Simulation summary

formula & space group & case & experiment & functional & average volume per atom [Å^3/atom] \\
\hline
Zn4S3O & P3m1 & -1% biaxial strain in the (0001) plane & - & MACE-MPA-0 (machine-learned potential) & 18.0 \\
half-Heusler CoSbZr & - & - & - & DFT (PBEsol) & 18.2 \\
O8Si3Sn & #160 & - & - & DFT (PBE) & 19.9 \\
omeiite (As2Os) & #58 & +0.5% (010) biaxial strain & unstrained As2Os (Pnnm): volume = 16.82 Å³/atom (diffraction) & MACE-MPA-0 (machine-learned potential) & 17.3 \\
W3ZrS4Se4 & P3m1 & - & - & PBE+D3(BJ) & 19.5 \\
DyFePb & Pnma & - & - & DFT (PBE) & 22.5 \\
Ag & #12 & +2.4% (001) biaxial strain & unstrained Ag (Fm-3m): volume = 16.87 Å³/atom (diffraction) & EAM (force field) & 17.3 \\
N3NbTi2 & #47 & - & - & PET-OMat-S (machine-learned potential) & 10.1 \\
α-B2EuO4 & - & - & volume = 12.34 Å³/atom (diffraction) & PBE+U & 12.8 \\
zinc-blende AsIn & - & -1% (001) biaxial strain & unstrained AsIn (F-43m): volume = 27.79 Å³/atom (diffraction) & DFT (PBEsol) & 27.9 \\
Nb3Ru4Ti & #65 & - & - & PET-OMat-S (machine-learned potential) & 15.7 \\
FeO2TaTe2 & #10 & - & - & PET-OMat-S (machine-learned potential) & 18.8 \\
SnSi6C7 & R3m & +2% biaxial strain in the (11-20) plane & - & MACE-MPA-0 (machine-learned potential) & 11.7 \\
Mo3S5Se3W & #156 & +0.8% (0001) biaxial strain & - & MACE-MPA-0+D3(BJ) (machine-learned potential) & 18.8 \\
Al2PSb & #160 & - & - & PET-OMat-S (machine-learned potential) & 25.3 \\
Pt2Th & #227 & - & - & DFT (PBEsol) & 19.3 \\
beta-InSe & - & - & - & PBEsol+D3(BJ) & 27.8 \\
HgSn4S5 & I4/mmm & - & - & SevenNet-l3i5 (machine-learned potential) & 24.5 \\
Sc3GaN4 & P4/mmm & - & - & DFT (PBE) & 11.2 \\
I6K3Sc & #225 & - & - & PET-OMat-S (machine-learned potential) & 48.5 \\
O5Ta2 & #59 & -1.2% (001) biaxial strain & unstrained O5Ta2 (Pmmm): volume = 12.73 Å³/atom (diffraction) & SevenNet-0 (machine-learned potential) & 14.0 \\
Br7Ga4 & #166 & +0.75% (0001) biaxial strain & - & PET-MAD-S 1.6 (machine-learned potential) & 32.7 \\
CaF2-type NiSi2 & - & -2% (111) biaxial strain & unstrained NiSi2 (Fm-3m): volume = 13.17 Å³/atom (diffraction) & DFT (PBE) & 13.1 \\
OSSn & #115 & - & - & PET-OMAD-S+D3(BJ) (machine-learned potential) & 17.7 \\